Computed values

Task: estimate the HSE12s result for ordered Sc0.75Ga0.25N (Cmmm, No. 65).
Answer: calculated smallest direct gap 1.772 eV

Q: What does LDA give for AlSrSi (P4/nmm, No. 129)?
A: The calculated band gap is 0.0 eV.
In the lab, AlSrSi (phase not stated) shows a band gap of 0 eV (a metal, no gap).

Task: estimate the r2SCAN result for Mg2SrTeO6 (R-3, No. 148) (remark: doubtful: two programs disagree under PBEsol).
Answer: birefringence (extraordinary less ordinary index) 0.050

Q: What does r2SCAN give for Cu4Ni (I4/m, No. 87)?
A: The density is 9.292 g/cm³, the mean distance to the nearest neighbour is 2.500 Å, the lattice constant a is 5.604 Å, the lattice constant c is 3.561 Å and the mean distance from the Ni site to its 12 nearest neighbours is 2.507 Å.

Q: What does PBEsol give for fluorite-type LuH2 (Fm-3m) (remark: without LO-TO splitting)?
A: The top optical phonon is 1200 cm⁻¹.
As measured, it has a highest zone-centre phonon of 1200 cm⁻¹ (powder, Raman spectroscopy).

Task: estimate the r2SCAN result for Zn2Sb2O7 (C2/m, No. 12).
Answer: mean electron mass 0.29 electron masses

Q: What does HSE06 give for CdAs2 (I4122, No. 98) (uniaxial strain ∥ [001]: -1.6%)?
A: The calculated band gap is 0.9 eV.
Experiment gives unstrained CdAs2 (tetragonal, I4122) a band gap of 1.0 eV.

Task: estimate the GW (G0W0@HSE06) result for TlInCd2F4Cl2 (I4mm) (at 2 GPa).
Answer: calculated smallest direct gap 4.816 eV

Task: estimate the PET-OMat-S (machine-learned potential) result for Zn4Hg3Se7 (R3, No. 146).
Answer: bulk modulus 49 GPa

Q: What does r2SCAN give for In2SiGeO7 (Imma)?
A: The highest zone-centre vibration of the computed cell is 869.6 cm⁻¹.

Q: What does LDA give for GaZnCuSe3 (Cm, No. 8)?
A: The lowest optical phonon at the zone centre (negative if imaginary) is 59.87 cm⁻¹.

Task: estimate the PET-OMat-S (machine-learned potential) result for Co5FeTe6 (R-3, No. 148).
Answer: energy of formation 0.0 eV per atom

Task: estimate the SevenNet-0 (machine-learned potential) result for SrAc2S2H4 (I4/mmm).
Answer: shear modulus (Hill average) 34.02 GPa, Young's modulus (Hill average) 86.67 GPa, elastic constant C11 120.8 GPa, elastic constant C12 48.59 GPa, elastic constant C13 43.99 GPa and elastic constant C33 76.35 GPa

Q: What does HSE06 give for PtSi (P4/nmm, No. 129)?
A: The lowest optical phonon at the zone centre (negative if imaginary) is 109.4 cm⁻¹.

Task: estimate the r2SCAN result for Sn7C (P-43m, No. 215).
Answer: Vickers hardness (empirical estimate) 3.487 GPa, longitudinal speed of sound in a polycrystal 3.764 km/s, transverse speed of sound in a polycrystal 1.981 km/s and elastic Debye temperature 212.9 K

Task: estimate the r2SCAN result for BaTeF6 (Fm-3m, No. 225) (remark: doubtful: two programs disagree under PBEsol).
Answer: mean electron mass 1.36 electron masses

Task: estimate the r2SCAN result for Ga4PAsSb2 (P-4m2, No. 115).
Answer: volume 25 Å³ per atom

Task: estimate the PBEsol result for BiInTe2 (C2/m, No. 12).
Answer: bulk modulus 31 GPa

Q: What does HSE06 give for ZrO2 (Pca21, No. 29) (+1.2% shear, axes [001] and [010])?
A: The calculated smallest direct gap is 5.631 eV.
In the lab, unstrained ZrO2 (monoclinic, P21/c) shows a smallest direct gap of 5.3 eV (electron energy loss spectroscopy).

Q: What does MN15 give for Pb3BaO4 (I4mm, No. 107) (+1.5% axial strain along [100] at fixed cross-section)?
A: The calculated smallest direct gap is 4.491 eV.

Q: What does HISS give for GeSe2 (R-3m, No. 166)?
A: The calculated band gap is 0.0 eV.
When GeSe2 (amorphous) is measured, the optical gap is 2.25 eV.

Task: estimate the evGW0@r²SCAN result for thortveitite-type Sc2Ge2O7.
Answer: calculated band gap 7.2 eV

Task: estimate the AM05 result for Ca2RhAgGa (Imm2) (on the lattice of Ca2RhCuGa).
Answer: calculated band gap 0.0 eV

Q: What does r²SCAN+D4 give for Ca4N2ClI (R-3m)?
A: The mean electron mass is 0.57 electron masses.

Task: estimate the r2SCAN result for CuBaGe2 (R-3m, No. 166) (fixed BaPdGe2 cell) (remark: doubtful).
Answer: resistivity from phonons at 300 K (in the basal plane) 100.2 μΩ cm, resistivity from phonons at 300 K (along c) 178.0 μΩ cm, electron-phonon coupling constant λ 2.189 and electrons' mean free path at 300 K 1.820 nm

Q: What does PBEsol give for ZnRu3 (I4/mmm, No. 139)?
A: The resistivity times mean free path, ρλ (in the basal plane) is 4.954 10⁻¹⁶ Ω m², the resistivity times mean free path, ρλ (along c) is 15.91 10⁻¹⁶ Ω m², the Poisson's ratio (Hill average) is 0.328, the longitudinal speed of sound in a polycrystal is 6.004 km/s, the transverse speed of sound in a polycrystal is 3.041 km/s and the elastic Debye temperature is 428.1 K.

Q: What does PBEsol give for Al4NAsSb2 (R3m)?
A: The density of states within about 0.2 eV of the Fermi level is 0.126 states/eV per atom.

Task: estimate the PET-MAD-S 1.6 (machine-learned potential) result for ordered K0.2Na0.8Cl (R-3m, No. 166).
Answer: lowest optical phonon at the zone centre (negative if imaginary) 57.06 cm⁻¹

Task: estimate the HSE03 result for AgLu2P2O (C2/m, No. 12).
Answer: calculated smallest direct gap 0.320 eV

Task: estimate the optB88-vdW result for ZnCuPtSr (R3m, No. 160).
Answer: density of states within about 0.2 eV of the Fermi level 0.378 states/eV per atom and mean Fermi velocity 6.233 10⁵ m/s

Task: estimate the PBEsol result for ordered Mg0.125Zn0.875O (P3m1, No. 156) (+1.5% equibiaxial strain in (0001)) (remark: doubtful).
Answer: mean electronic relative permittivity 4.772 and long-wavelength refractive index (mean over directions) 2.185

Task: estimate the r²SCAN+rVV10 result for CuPd2Sc3 (P4/mmm, No. 123).
Answer: volume 17 Å³ per atom